Relaxed structures from a DFT study of Be on Ta's site in LiTaO3 (R3c)

They can include metastable forms and reference structures, such as a clean host or a free molecule. Learned potentials proposed many of the starting structures, and made any amorphous part.

A periodic cell (BeLi16O48Ta15, atomic moments summing to 0.9 μB), relaxed in r2SCAN with forces of up to 0.24 eV/Å left:
80
Lattice="5.1374 -8.8982 0 -5.1374 -8.8982 0 -5.1374 -2.9661 -9.201" pbc="T T T"
Li -7.688 -16.285 -9.162
Li -2.589 -16.281 -9.155
Li -5.143 -11.798 -9.178
Ta -5.147 -14.776 -8.488
Ta -7.708 -10.349 -8.527
Ta -5.137 -5.85 -8.453
Ta -2.531 -10.394 -8.433
O -4.232 -19.507 -7.673
O -4.138 -16.125 -7.556
O -6.695 -11.674 -7.564
O -4.525 -4.318 -7.578
O -6.775 -15.004 -7.504
O -1.664 -15.019 -7.505
O -4.488 -13.271 -7.512
O -1.492 -11.609 -7.46
O -4.199 -10.562 -7.502
O -7.091 -8.832 -7.529
O -1.901 -8.816 -7.505
O -4.134 -7.194 -7.5
Li -5.056 -17.793 -7.067
Be 0.042 -11.821 -7.017
Li -5.158 -8.868 -6.881
Li -2.664 -4.351 -6.852
Li -2.397 -13.227 -6.795
Ta -2.606 -16.273 -6.211
Ta -5.16 -11.83 -6.201
Ta -2.568 -7.402 -6.197
O 0.355 -11.653 -5.372
O -3.668 -17.696 -5.296
O -3.463 -3.083 -5.292
O -3.332 -14.853 -5.185
O -1.156 -13.382 -5.221
O -6.236 -13.113 -5.227
O -3.563 -12.064 -5.188
O -5.798 -10.295 -5.236
O -3.59 -8.707 -5.233
O -0.929 -7.688 -5.199
O -6.11 -7.609 -5.222
O -3.192 -5.851 -5.217
Li -5.126 -5.88 -4.674
Li -2.565 -19.218 -4.556
Li -5.161 -14.685 -4.53
Li -2.784 -10.393 -4.453
Ta -2.497 -13.367 -3.949
Ta -5.164 -8.848 -3.896
Ta 0.112 -8.733 -3.816
Ta -2.545 -4.499 -3.82
O -1.59 -9.188 -3.066
O 0.891 -13.505 -2.963
O -1.936 -11.801 -2.956
O 1.022 -10.198 -2.961
O -1.659 -17.973 -2.919
O -4.284 -13.58 -2.925
O -4.139 -10.183 -2.944
O -4.501 -7.336 -2.931
O -1.563 -5.798 -2.909
O -1.934 -2.915 -2.912
O -1.61 -14.672 -2.839
O 0.729 -7.339 -2.831
Li -0.008 -11.821 -2.385
Li -5.128 -11.841 -2.33
Li -2.553 -7.439 -2.256
Li 2.634 -7.383 -2.149
Ta -0.022 -14.784 -1.596
Ta -2.551 -10.4 -1.617
Ta 2.565 -10.371 -1.582
Ta 0.051 -5.807 -1.509
O -3.157 -8.808 -0.739
O -0.99 -7.218 -0.66
O -3.489 -6.089 -0.655
O -1.001 -16.121 -0.62
O -0.643 -13.26 -0.618
O -3.565 -11.676 -0.624
O 1.567 -11.672 -0.62
O -0.909 -10.551 -0.639
O 1.948 -8.824 -0.606
O 1.659 -6.085 -0.554
O -0.675 -4.339 -0.581
O -0.92 -1.654 -0.638
Li -5.073 -8.845 -0.2

A periodic cell (BeLi38O114Ta37, charge +2, atomic moments summing to 0.9 μB), relaxed in r2SCAN with forces of up to 0.10 eV/Å left:
190
Lattice="7.706 10.3812 4.6005 12.8434 -1.483 -4.6005 -5.1374 11.8642 -4.6005" pbc="T T T"
O 8.357 9.001 -7.603
O 6.176 10.534 -7.552
O 8.58 11.661 -7.575
Be 7.707 10.397 -7.506
Li 7.751 13.364 -7.008
Li 5.167 8.949 -6.929
Li 10.201 8.912 -6.887
Ta 10.256 5.911 -6.187
Ta 2.598 10.381 -6.177
Ta 10.252 14.823 -6.187
O 9.189 13.447 -5.252
O 12.194 3.026 -5.215
O 9.29 4.591 -5.214
O 6.828 5.715 -5.226
O 11.935 5.718 -5.235
O 9.653 7.446 -5.182
O 4.638 7.545 -5.235
O 1.6 9.056 -5.196
O 11.711 9.132 -5.244
O -0.892 10.196 -5.216
O 4.291 10.174 -5.235
O 1.937 11.892 -5.21
O 12.159 11.939 -5.212
O 4.121 13.485 -5.219
O 6.792 14.476 -5.225
O 11.888 14.616 -5.216
O 9.615 16.33 -5.185
O 11.834 17.936 -5.223
O 7.092 9.089 -5.065
O 9.111 10.173 -5.126
O 7.748 10.273 -5.069
Li 10.285 2.936 -4.582
Li 2.592 7.403 -4.586
Li -0.018 11.904 -4.602
Li 12.854 16.312 -4.595
Li 7.698 16.386 -4.592
Li 7.824 7.293 -4.473
Li 10.238 11.905 -4.536
Li 4.94 11.862 -4.422
Ta 10.306 -0.038 -3.895
Ta 7.705 4.414 -3.874
Ta 12.829 4.487 -3.857
Ta 0.011 8.935 -3.878
Ta -2.626 13.343 -3.893
Ta 2.546 13.37 -3.881
Ta 12.857 13.357 -3.877
Ta 10.291 17.787 -3.855
Ta 15.434 17.853 -3.903
Ta 10.338 8.772 -3.793
Ta 5.064 8.913 -3.816
Ta 7.809 13.509 -3.777
O 10.896 10.416 -2.951
O 16.046 10.435 -2.951
O 5.816 10.455 -2.961
O 8.7 12.024 -2.966
O 6.101 13.096 -3.011
O 8.661 -0.227 -2.917
O 5.78 1.531 -2.927
O 10.942 1.511 -2.932
O 3.583 3.143 -2.937
O 8.72 3.098 -2.912
O 13.837 3.133 -2.927
O 6.065 4.24 -2.924
O 11.204 4.232 -2.893
O 13.52 5.949 -2.857
O 3.215 6.018 -2.942
O 8.348 5.968 -2.921
O 0.99 7.606 -2.877
O 6.155 7.602 -2.938
O 3.482 8.735 -2.89
O 8.651 8.68 -2.888
O 13.764 8.705 -2.881
O -1.594 12.026 -2.932
O 3.578 12.031 -2.935
O 13.839 12.035 -2.92
O 0.891 13.144 -2.925
O 16.339 13.14 -2.94
O 11.192 13.152 -2.92
O -1.964 14.86 -2.918
O 3.21 14.87 -2.92
O 8.464 14.928 -2.85
O 13.504 14.898 -2.927
O 1.001 16.468 -2.924
O 6.187 16.451 -2.935
O 11.303 16.488 -2.893
O 16.442 16.518 -2.928
O 3.5 17.565 -2.931
O 8.635 17.61 -2.894
O 13.79 17.618 -2.927
O 10.941 19.313 -2.901
O 11.253 7.5 -2.826
O -1.594 8.723 -2.846
O 0.633 10.413 -2.844
Li 7.697 1.459 -2.282
Li -0.02 5.942 -2.272
Li 5.148 5.924 -2.271
Li 15.433 5.912 -2.259
Li 7.724 10.388 -2.277
Li 12.848 10.39 -2.26
Li 5.138 14.827 -2.285
Li 15.429 14.824 -2.282
Li -0.027 14.864 -2.273
Li 7.731 19.315 -2.309
Li 10.261 5.866 -2.205
Li 2.54 10.423 -2.212
Li 10.379 14.862 -2.194
Ta 10.271 2.915 -1.593
Ta -0.002 3.009 -1.589
Ta 5.122 2.953 -1.582
Ta 2.558 7.369 -1.553
Ta 7.706 7.399 -1.569
Ta 12.9 7.4 -1.565
Ta 17.948 7.397 -1.601
Ta -0.046 11.928 -1.593
Ta 5.136 11.865 -1.584
Ta 10.297 11.867 -1.597
Ta 15.434 11.853 -1.586
Ta 2.565 16.328 -1.575
Ta 12.908 16.335 -1.597
Ta 5.168 20.749 -1.595
Ta 7.692 16.391 -1.526
Li -0.023 8.933 -0.804
O 1.93 0.052 -0.676
O 19.542 10.545 -0.675
O 4.517 13.415 -0.665
O 1.651 20.542 -0.683
O 4.12 1.643 -0.637
O 1.646 2.776 -0.639
O 6.781 2.751 -0.622
O 4.483 4.494 -0.627
O 9.681 4.462 -0.618
O 1.575 6.073 -0.601
O 6.692 6.081 -0.627
O 11.862 6.097 -0.592
O 4.215 7.207 -0.621
O 9.348 7.18 -0.604
O 14.524 7.207 -0.594
O 1.928 8.947 -0.637
O 7.049 8.938 -0.625
O 12.225 8.936 -0.615
O 17.331 8.93 -0.628
O 9.275 10.54 -0.645
O 14.422 10.543 -0.622
O 4.129 10.563 -0.634
O 1.592 11.65 -0.613
O 11.924 11.647 -0.637
O 17.072 11.648 -0.64
O 6.795 11.674 -0.638
O 9.651 13.404 -0.629
O 14.78 13.392 -0.627
O 1.55 14.993 -0.626
O 6.719 15.007 -0.635
O 11.848 15.05 -0.625
O 4.219 16.113 -0.628
O 9.349 16.146 -0.596
O 1.93 17.852 -0.633
O 7.02 17.877 -0.586
O 4.161 19.432 -0.635
Li 7.719 4.445 0.034
Li 5.118 8.888 0.042
Li 10.309 8.891 0.019
Li 15.431 8.903 0.043
Li 2.565 13.344 0.032
Li 7.706 13.371 0.046
Li 12.852 13.351 0.026
Li 5.098 17.794 0.048
Li 2.556 4.428 0.056
Ta 5.127 5.912 0.717
Ta 10.291 5.917 0.721
Ta 2.523 10.381 0.719
Ta 7.713 10.385 0.661
Ta 12.865 10.369 0.714
Ta 5.137 14.839 0.705
Ta 10.283 14.839 0.709
O 6.156 13.521 1.646
O 3.479 5.697 1.696
O 5.76 7.454 1.659
O 10.93 7.454 1.677
O 3.573 9.065 1.656
O 8.696 9.092 1.71
O 13.883 9.064 1.69
O 6.104 10.177 1.712
O 11.213 10.157 1.658
O 8.34 11.877 1.708
O 8.632 14.631 1.664
O 5.78 16.374 1.665
Li 7.689 7.412 2.311
Li 5.147 11.877 2.316
Li 10.282 11.852 2.322
Li 7.704 10.382 3.496

A periodic cell (BeLi16O48Ta15, charge +2, atomic moments summing to 0.9 μB), relaxed in r2SCAN with forces of up to 0.24 eV/Å left:
80
Lattice="5.1374 -8.8982 0 -5.1374 -8.8982 0 -5.1374 -2.9661 -9.201" pbc="T T T"
Li -2.566 -16.297 -9.143
Li -5.092 -11.844 -9.119
Li -2.549 -7.412 -9.124
Ta -5.127 -14.805 -8.507
Ta -7.73 -10.385 -8.48
Ta -2.468 -10.447 -8.394
Ta -5.118 -5.847 -8.447
O -4.243 -19.429 -7.623
O -4.444 -4.321 -7.627
O -4.12 -16.085 -7.46
O -4.168 -10.626 -7.461
O -7.065 -8.831 -7.489
O -4.107 -7.201 -7.474
O -6.717 -15.045 -7.436
O -1.614 -14.974 -7.441
O -4.522 -13.323 -7.426
O -6.749 -11.688 -7.447
O -1.456 -11.658 -7.394
O -1.897 -8.857 -7.445
Be 0.119 -11.825 -7.154
Li -5.063 -17.757 -6.994
Li -5.112 -8.891 -6.933
Li -2.585 -4.489 -6.944
Li -2.507 -13.254 -6.824
Ta -2.513 -16.311 -6.208
Ta -5.163 -11.811 -6.169
Ta -2.592 -7.449 -6.183
Li -5.134 -14.807 -5.598
O 0.711 -11.692 -5.512
O -3.624 -17.614 -5.214
O -3.172 -14.75 -5.193
O -6.227 -13.154 -5.203
O -5.822 -10.307 -5.189
O -3.579 -8.738 -5.187
O -0.908 -7.672 -5.187
O -6.055 -7.586 -5.172
O -3.185 -5.836 -5.195
O -0.951 -13.158 -5.121
O -3.549 -12.096 -5.134
O -0.23 -12.099 -4.649
Li 2.492 -10.34 -4.534
Li -5.069 -5.971 -4.482
Li -2.76 -10.411 -4.407
Ta -5.165 -8.883 -3.875
Ta -2.765 -13.411 -3.768
Ta 0.118 -8.648 -3.768
Ta -2.412 -4.665 -3.755
O 1.004 -10.183 -2.966
O -1.569 -9.185 -3.022
O -2.014 -2.942 -2.995
O -1.641 -17.99 -2.862
O -1.596 -14.628 -2.863
O 0.963 -13.591 -2.936
O -1.988 -11.843 -2.908
O -4.142 -10.173 -2.869
O -4.515 -7.374 -2.869
O -4.324 -13.5 -2.769
O -1.547 -5.92 -2.762
O 0.788 -7.306 -2.74
Li 0.01 -11.861 -2.357
Li -2.587 -7.54 -2.239
Li -0.064 -2.893 -2.232
Li 2.68 -7.387 -2.123
Ta 0.021 -14.786 -1.562
Ta -2.524 -10.425 -1.586
Ta 2.529 -10.395 -1.597
Ta 0.047 -5.9 -1.361
Li -5.094 -8.913 -0.698
O -3.127 -8.814 -0.696
O -0.928 -1.745 -0.687
O -1.001 -16.136 -0.612
O -0.651 -13.281 -0.59
O -3.539 -11.691 -0.59
O 1.565 -11.722 -0.619
O -0.886 -10.554 -0.599
O -3.474 -6.099 -0.603
O 1.972 -8.883 -0.546
O -0.938 -7.282 -0.521
O 1.685 -6.111 -0.476
O -0.675 -4.397 -0.5

A periodic cell (BeLi16O48Ta15, charge +1), relaxed in r2SCAN with forces of up to 0.67 eV/Å left:
80
Lattice="5.1374 -8.8982 0 -5.1374 -8.8982 0 -5.1374 -2.9661 -9.201" pbc="T T T"
Li -2.585 -16.277 -9.154
Li -5.155 -11.802 -9.131
Li -2.585 -7.416 -9.141
Ta -5.161 -14.784 -8.452
Ta -7.787 -10.381 -8.45
Ta -5.123 -5.84 -8.459
Ta -2.537 -10.423 -8.44
O -4.501 -4.326 -7.59
O -4.252 -19.472 -7.499
O -4.134 -16.102 -7.491
O -1.64 -15.02 -7.5
O -4.496 -13.286 -7.462
O -6.721 -11.679 -7.506
O -1.538 -11.671 -7.473
O -4.219 -10.583 -7.492
O -1.912 -8.852 -7.505
O -7.084 -8.841 -7.494
O -4.125 -7.21 -7.501
O -6.774 -15.012 -7.448
Be 0 -11.839 -7.094
Li -5.099 -17.746 -6.99
Li -5.142 -8.878 -6.944
Li -2.483 -13.273 -6.815
Li -2.683 -4.37 -6.793
Ta -2.552 -16.297 -6.215
Ta -5.165 -11.821 -6.182
Ta -2.593 -7.444 -6.192
O -0.005 -11.99 -5.329
O -3.622 -17.631 -5.233
O -3.138 -14.725 -5.212
O -0.813 -13.218 -5.168
O -6.246 -13.121 -5.216
O -3.517 -12.06 -5.184
O -5.83 -10.319 -5.192
O -3.596 -8.757 -5.216
O -0.908 -7.731 -5.222
O -6.07 -7.591 -5.196
O -3.656 -3.264 -5.195
O -3.178 -5.948 -5.142
Li -5.159 -14.754 -4.809
Li 2.451 -10.419 -4.603
Li -5.077 -5.945 -4.523
Li -2.768 -10.381 -4.415
Ta -5.182 -8.868 -3.9
Ta -2.628 -13.33 -3.83
Ta 0.101 -8.713 -3.802
Ta -2.557 -4.52 -3.81
O -1.904 -11.765 -2.963
O 1.002 -10.205 -2.984
O -1.589 -9.138 -2.999
O -1.581 -14.621 -2.883
O 0.913 -13.557 -2.879
O -4.227 -13.498 -2.863
O -4.144 -10.164 -2.885
O -4.528 -7.377 -2.863
O -1.538 -5.813 -2.889
O -1.968 -2.919 -2.931
O -1.631 -17.968 -2.848
O 0.754 -7.298 -2.849
Li 0.008 -11.835 -2.363
Li -0.044 -2.911 -2.255
Li -2.569 -7.438 -2.244
Li 2.636 -7.353 -2.149
Ta -2.533 -10.386 -1.583
Ta 2.52 -10.389 -1.587
Ta -0.021 -14.774 -1.545
Ta -0.009 -5.876 -1.459
Li -5.139 -8.886 -0.881
O -3.172 -8.805 -0.686
O -0.942 -1.703 -0.665
O -1.038 -16.137 -0.638
O -0.679 -13.272 -0.571
O -3.555 -11.684 -0.62
O 1.534 -11.694 -0.612
O -0.913 -10.544 -0.588
O 1.906 -8.85 -0.596
O -1.001 -7.23 -0.59
O -3.517 -6.1 -0.574
O 1.64 -6.101 -0.561
O -0.686 -4.364 -0.583

A periodic cell (BeLi38O114Ta37, charge +1), relaxed in r2SCAN with forces of up to 0.10 eV/Å left:
190
Lattice="7.706 10.3812 4.6005 12.8434 -1.483 -4.6005 -5.1374 11.8642 -4.6005" pbc="T T T"
O 8.337 8.994 -7.625
O 6.177 10.546 -7.533
O 8.584 11.642 -7.541
Be 7.707 10.37 -7.166
Li 7.748 13.361 -7.01
Li 5.244 8.943 -6.853
Li 10.139 8.953 -6.827
Ta 10.267 5.929 -6.19
Ta 2.593 10.372 -6.184
Ta 10.258 14.819 -6.198
O 7.718 10.252 -5.365
O 4.634 7.529 -5.254
O 9.192 13.443 -5.266
O 12.191 3.024 -5.234
O 9.289 4.593 -5.232
O 6.82 5.707 -5.24
O 11.932 5.731 -5.234
O 9.633 7.428 -5.187
O 6.943 9.032 -5.159
O 1.581 9.059 -5.221
O 11.733 9.118 -5.228
O 9.172 10.097 -5.192
O -0.897 10.182 -5.238
O 4.264 10.176 -5.233
O 1.933 11.898 -5.228
O 12.163 11.924 -5.228
O 4.121 13.483 -5.233
O 6.79 14.468 -5.239
O 11.889 14.612 -5.227
O 9.603 16.327 -5.208
O 11.816 17.93 -5.249
Li 10.274 2.929 -4.595
Li 2.599 7.426 -4.582
Li 12.837 7.431 -4.62
Li 10.181 11.834 -4.601
Li -0.023 11.885 -4.593
Li 12.861 16.313 -4.599
Li 7.691 16.384 -4.602
Li 7.771 7.351 -4.543
Li 4.936 11.855 -4.436
Ta 10.311 -0.057 -3.883
Ta 7.707 4.428 -3.886
Ta 12.827 4.463 -3.887
Ta -0.002 8.931 -3.858
Ta 5.138 8.911 -3.854
Ta -2.648 13.322 -3.878
Ta 12.84 13.337 -3.886
Ta 2.535 13.363 -3.889
Ta 10.289 17.789 -3.873
Ta 15.437 17.849 -3.902
Ta 10.261 8.833 -3.829
Ta 7.81 13.497 -3.793
O 13.748 8.681 -2.952
O 16.05 10.434 -2.959
O 5.824 10.461 -2.968
O 3.582 12.032 -2.95
O 8.702 12.018 -2.98
O 6.102 13.098 -3.015
O 16.338 13.135 -2.951
O 6.188 16.451 -2.958
O 13.775 17.59 -2.962
O 8.648 -0.228 -2.933
O 5.781 1.525 -2.937
O 10.943 1.512 -2.944
O 3.582 3.135 -2.95
O 8.72 3.101 -2.928
O 13.839 3.127 -2.943
O 6.066 4.234 -2.938
O 11.211 4.231 -2.903
O 3.218 6.003 -2.948
O 8.35 5.964 -2.923
O 13.501 5.977 -2.927
O 11.266 7.538 -2.903
O 1.011 7.59 -2.93
O 6.144 7.57 -2.917
O -1.636 8.718 -2.9
O 3.519 8.715 -2.916
O 8.623 8.68 -2.876
O 0.645 10.445 -2.908
O 10.892 10.423 -2.947
O -1.591 12.017 -2.936
O 13.835 12.024 -2.934
O 0.895 13.147 -2.929
O 11.188 13.155 -2.92
O -1.967 14.853 -2.925
O 3.21 14.87 -2.94
O 8.46 14.92 -2.867
O 13.496 14.881 -2.94
O 0.993 16.459 -2.93
O 11.29 16.481 -2.912
O 16.437 16.502 -2.941
O 3.497 17.563 -2.944
O 8.628 17.606 -2.917
O 10.938 19.309 -2.918
Li 7.699 1.454 -2.287
Li 5.134 5.916 -2.28
Li 15.41 5.915 -2.28
Li -0.004 5.951 -2.278
Li 2.554 10.404 -2.26
Li 7.721 10.394 -2.33
Li 12.843 10.377 -2.286
Li -0.032 14.837 -2.282
Li 5.136 14.832 -2.298
Li 15.432 14.83 -2.297
Li 7.734 19.314 -2.282
Li 10.273 5.891 -2.246
Li 10.371 14.86 -2.199
Ta 5.117 2.943 -1.587
Ta 10.265 2.911 -1.609
Ta -0.002 2.995 -1.609
Ta 2.557 7.398 -1.58
Ta 7.69 7.391 -1.573
Ta 12.872 7.404 -1.58
Ta 17.945 7.394 -1.614
Ta -0.049 11.885 -1.596
Ta 5.146 11.871 -1.597
Ta 10.287 11.866 -1.602
Ta 15.433 11.857 -1.589
Ta 2.557 16.317 -1.582
Ta 12.901 16.328 -1.619
Ta 5.17 20.741 -1.609
Ta 7.696 16.394 -1.541
O 1.943 0.044 -0.677
O 4.136 10.556 -0.652
O 19.528 10.55 -0.682
O 4.516 13.415 -0.678
O 6.715 15.006 -0.653
O 1.926 17.838 -0.651
O 4.148 19.428 -0.657
O 1.637 20.517 -0.698
O 4.121 1.642 -0.642
O 1.634 2.758 -0.635
O 6.78 2.75 -0.635
O 4.478 4.486 -0.639
O 9.678 4.458 -0.627
O 1.57 6.083 -0.631
O 6.695 6.062 -0.621
O 11.85 6.09 -0.632
O 4.209 7.196 -0.632
O 9.348 7.177 -0.619
O 14.504 7.206 -0.622
O 7.045 8.924 -0.614
O 12.208 8.942 -0.646
O 17.335 8.923 -0.631
O 1.924 8.95 -0.647
O 9.264 10.542 -0.649
O 14.412 10.534 -0.644
O 17.061 11.643 -0.645
O 1.608 11.653 -0.636
O 6.792 11.667 -0.64
O 11.916 11.654 -0.643
O 9.636 13.405 -0.642
O 14.775 13.388 -0.635
O 1.551 14.984 -0.634
O 11.838 15.039 -0.645
O 4.217 16.11 -0.641
O 9.348 16.143 -0.61
O 7.02 17.874 -0.602
Li 2.554 4.422 0.032
Li 7.717 4.43 0.032
Li 5.118 8.875 0.022
Li 10.293 8.894 0.011
Li 15.427 8.907 0.039
Li 2.563 13.351 0.018
Li 7.704 13.37 0.032
Li 12.85 13.357 0.019
Li 5.097 17.804 0.049
Ta 5.122 5.904 0.703
Ta 10.277 5.913 0.705
Ta 2.55 10.392 0.689
Ta 7.707 10.376 0.676
Ta 12.864 10.372 0.7
Ta 5.139 14.847 0.694
Ta 10.285 14.841 0.699
O 5.753 7.449 1.645
O 3.568 9.063 1.643
O 11.206 10.153 1.642
O 6.155 13.518 1.631
O 3.473 5.695 1.684
O 10.933 7.448 1.66
O 8.701 9.076 1.687
O 13.871 9.06 1.665
O 6.082 10.174 1.695
O 8.343 11.884 1.692
O 8.633 14.628 1.658
O 5.788 16.369 1.657
Li 7.687 7.405 2.317
Li 10.283 11.844 2.328
Li 5.147 11.879 2.328
Li 7.702 10.366 3.776

A periodic cell (BeLi16O48Ta15, atomic moments summing to 0.9 μB), relaxed in r2SCAN with forces of up to 0.32 eV/Å left:
80
Lattice="5.1374 -8.8982 0 -5.1374 -8.8982 0 -5.1374 -2.9661 -9.201" pbc="T T T"
Li -5.13 -11.851 -9.188
Li -7.658 -7.403 -9.151
Li -7.658 -16.292 -9.145
Li 0.113 -11.818 -8.939
Ta -5.111 -14.85 -8.495
Ta -7.707 -10.341 -8.5
Ta -2.477 -10.459 -8.401
Ta -5.125 -5.901 -8.447
O -4.197 -19.352 -7.718
O -4.121 -16.165 -7.532
O -6.774 -15.07 -7.531
O -1.658 -15.044 -7.53
O -4.534 -13.317 -7.497
O -1.566 -11.786 -7.456
O -6.722 -11.701 -7.528
O -4.19 -10.602 -7.498
O -7.006 -8.824 -7.527
O -4.112 -7.24 -7.494
O -1.888 -8.893 -7.435
O -4.562 -4.401 -7.43
Li -7.73 -13.365 -7.007
Li -5.066 -17.877 -6.907
Li -5.109 -8.885 -6.886
Li -2.667 -13.401 -6.819
Be -0.456 -12.468 -6.471
Ta -2.55 -16.33 -6.194
Ta -5.181 -11.827 -6.207
Ta -2.54 -7.422 -6.185
O 0.338 -11.307 -5.519
O -1.13 -13.303 -5.302
O -3.586 -17.656 -5.231
O -3.268 -14.833 -5.229
O -6.314 -13.098 -5.237
O -3.588 -12.111 -5.19
O -0.596 -10.409 -5.157
O -5.795 -10.301 -5.227
O -3.558 -8.732 -5.213
O -6.059 -7.61 -5.198
O -0.914 -7.626 -5.165
O -3.2 -5.837 -5.232
Li 0.003 -14.773 -4.629
Li -2.63 -10.46 -4.554
Li -2.528 -19.15 -4.468
Li -5.075 -14.781 -4.543
Ta -2.497 -13.379 -3.946
Ta -5.108 -8.888 -3.88
Ta 0.081 -8.798 -3.809
Ta -2.485 -4.613 -3.785
O 0.907 -13.531 -2.995
O -1.923 -11.829 -2.952
O -1.595 -9.127 -2.95
O -1.975 -2.94 -2.976
O -1.624 -18.014 -2.916
O -1.544 -14.687 -2.902
O -4.223 -13.6 -2.937
O -4.112 -10.229 -2.935
O 1.036 -10.206 -2.926
O -4.458 -7.37 -2.916
O -1.517 -5.872 -2.892
O 0.769 -7.354 -2.848
Li -5.108 -11.891 -2.303
Li 0.014 -11.853 -2.322
Li -2.472 -16.318 -2.192
Li -2.522 -7.478 -2.181
Ta 0.029 -14.842 -1.579
Ta -2.544 -10.398 -1.593
Ta 2.604 -10.386 -1.568
Ta 0.133 -5.895 -1.486
O -3.144 -8.84 -0.675
O -0.92 -7.25 -0.652
O -3.412 -6.085 -0.716
O -0.971 -16.148 -0.592
O -0.619 -13.304 -0.634
O -3.544 -11.682 -0.575
O 1.592 -11.701 -0.609
O -0.896 -10.602 -0.634
O 1.968 -8.854 -0.602
O -0.616 -4.384 -0.613
O -0.893 -1.698 -0.629
O 1.729 -6.112 -0.527

A periodic cell (BeLi16O48Ta15, charge +3), relaxed in HSE06 with forces of up to 0.31 eV/Å left:
80
Lattice="5.1374 -8.8982 0 -5.1374 -8.8982 0 -5.1374 -2.9661 -9.201" pbc="T T T"
Li -2.606 -16.289 -9.149
Li -5.136 -11.871 -9.145
Li -2.565 -7.383 -9.149
Ta -5.158 -14.812 -8.47
Ta -7.774 -10.378 -8.457
Ta -2.557 -10.41 -8.455
Ta -5.135 -5.863 -8.452
O -4.285 -19.464 -7.57
Be -0.026 -11.823 -7.59
O -4.51 -4.322 -7.554
O -4.129 -16.077 -7.468
O -6.766 -15.06 -7.474
O -1.629 -14.989 -7.458
O -4.56 -13.28 -7.485
O -1.551 -11.701 -7.521
O -4.202 -10.61 -7.483
O -1.923 -8.877 -7.472
O -7.133 -8.838 -7.48
O -4.128 -7.177 -7.473
O -6.776 -11.674 -7.442
Li -5.091 -17.75 -6.99
Li -2.626 -13.292 -6.968
Li -2.606 -4.493 -6.98
Li -5.155 -8.882 -6.938
Ta -2.548 -16.289 -6.195
Ta -5.174 -11.826 -6.191
Ta -2.581 -7.461 -6.194
O -3.632 -17.579 -5.188
O -3.134 -14.702 -5.196
O -6.208 -13.141 -5.182
O -3.518 -12.097 -5.188
O -5.811 -10.317 -5.202
O -3.592 -8.737 -5.204
O -0.915 -7.724 -5.201
O -6.07 -7.597 -5.197
O -3.128 -5.895 -5.17
Li -5.139 -14.818 -5.094
O 0.093 -11.969 -5.05
O 1.341 -11.979 -5.105
O -0.468 -13.068 -5.011
Li 2.57 -10.227 -4.477
Li -4.968 -6.086 -4.459
Li -2.787 -10.389 -4.414
Ta -5.171 -8.886 -3.924
Ta -2.797 -13.341 -3.759
Ta -2.438 -4.625 -3.765
Ta 0.091 -8.66 -3.745
O 0.939 -13.564 -2.955
O -1.961 -11.778 -2.981
O 0.987 -10.176 -2.969
O -1.585 -9.14 -2.979
O -2.017 -2.936 -2.962
O -1.627 -18.004 -2.874
O -1.575 -14.552 -2.936
O -4.154 -10.143 -2.87
O -4.556 -7.376 -2.882
O -4.325 -13.479 -2.793
O 0.746 -7.267 -2.786
O -1.555 -5.881 -2.79
Li -2.47 -16.268 -2.216
Li -0.02 -11.836 -2.216
Li -2.623 -7.506 -2.241
Li -0.08 -2.868 -2.223
Ta -0.012 -14.779 -1.562
Ta -2.541 -10.392 -1.578
Ta 2.513 -10.39 -1.576
Ta -0.013 -5.904 -1.372
Li -5.139 -8.891 -1.11
O -1.045 -16.119 -0.671
O -3.169 -8.808 -0.685
O -0.948 -1.713 -0.673
O -0.653 -13.266 -0.603
O -3.569 -11.661 -0.598
O 1.535 -11.691 -0.607
O -0.923 -10.576 -0.604
O 1.92 -8.854 -0.601
O -3.519 -6.111 -0.607
O -0.977 -7.252 -0.504
O 1.646 -6.083 -0.519
O -0.688 -4.383 -0.519

A periodic cell (BeLi16O48Ta15, charge +3), relaxed in HSE06 with forces of up to 0.24 eV/Å left:
80
Lattice="5.1374 -8.8982 0 -5.1374 -8.8982 0 -5.1374 -2.9661 -9.201" pbc="T T T"
Li -2.593 -16.299 -9.151
Li -5.137 -11.856 -9.144
Li -2.571 -7.385 -9.148
Ta -5.151 -14.812 -8.501
Ta -7.777 -10.381 -8.453
Ta -2.549 -10.415 -8.453
Ta -5.134 -5.856 -8.45
O -4.283 -19.466 -7.555
Be -0.021 -11.826 -7.567
O -1.546 -11.702 -7.515
O -4.2 -10.622 -7.48
O -1.919 -8.879 -7.465
O -7.139 -8.833 -7.476
O -4.117 -7.175 -7.473
O -4.503 -4.321 -7.547
O -4.145 -16.056 -7.435
O -6.731 -15.056 -7.44
O -1.623 -14.985 -7.449
O -4.565 -13.311 -7.447
O -6.77 -11.676 -7.444
Li -5.092 -17.757 -6.998
Li -7.74 -13.394 -7.006
Li -2.616 -13.285 -6.978
Li -5.155 -8.884 -6.966
Ta -2.535 -16.287 -6.186
Ta -5.18 -11.818 -6.183
Ta -2.587 -7.465 -6.19
Li -5.144 -14.825 -5.589
O -3.622 -17.571 -5.173
O -3.147 -14.706 -5.198
O -6.207 -13.148 -5.186
O -3.529 -12.091 -5.174
O -5.82 -10.315 -5.196
O -3.587 -8.747 -5.198
O -0.914 -7.716 -5.203
O -6.061 -7.591 -5.187
O -3.13 -5.902 -5.161
O 1.306 -11.954 -5.078
O -0.508 -13.086 -5.039
O 0.043 -11.948 -5.032
Li 2.562 -10.203 -4.454
Li -2.775 -10.414 -4.412
Li -4.96 -6.08 -4.434
Ta -5.163 -8.889 -3.92
Ta -2.827 -13.356 -3.759
Ta -2.415 -4.65 -3.761
Ta 0.099 -8.62 -3.735
O 0.95 -13.579 -2.959
O -1.973 -11.785 -2.981
O 0.989 -10.157 -2.964
O -1.576 -9.135 -2.975
O -2.025 -2.946 -2.964
O -1.624 -18.01 -2.874
O -1.578 -14.546 -2.941
O -4.156 -10.147 -2.861
O -4.555 -7.383 -2.872
O -4.328 -13.462 -2.751
O 0.764 -7.268 -2.742
O -1.564 -5.89 -2.749
Li -2.459 -16.268 -2.212
Li -0.022 -11.841 -2.229
Li -2.617 -7.511 -2.227
Li -0.091 -2.865 -2.221
Ta -0.007 -14.774 -1.573
Ta -2.54 -10.395 -1.585
Ta 2.511 -10.388 -1.586
Ta -0.007 -5.905 -1.36
Li -5.139 -8.889 -1.098
O -1.049 -16.113 -0.676
O -3.164 -8.807 -0.682
O -0.949 -1.717 -0.673
O -0.66 -13.267 -0.605
O -3.557 -11.653 -0.583
O 1.541 -11.703 -0.609
O -0.917 -10.569 -0.604
O 1.926 -8.865 -0.588
O -3.529 -6.109 -0.591
O -0.979 -7.248 -0.486
O 1.645 -6.08 -0.492
O -0.686 -4.384 -0.498
